Benchmark for C14H24Si2 (C2/m)

Volume: calculated: r2SCAN+D3(BJ)-ATM+SOC 9.618 Å³/atom; HSE06+D3 9.761 Å³/atom; LDA 8.774 Å³/atom; r2SCAN+rVV10 9.483 Å³/atom; PET-OMAD-S+D3(BJ) (machine-learned potential) 9.106 Å³/atom; r2SCAN+D3(BJ) 9.503 Å³/atom; MACE-MPA-0+D3(BJ) (machine-learned potential) 10.45 Å³/atom; rVV10 9.524 Å³/atom; PET-MAD-S 1.6+D3(BJ) (machine-learned potential) 9.595 Å³/atom | lab: 10.27 Å³/atom (173 K, diffraction)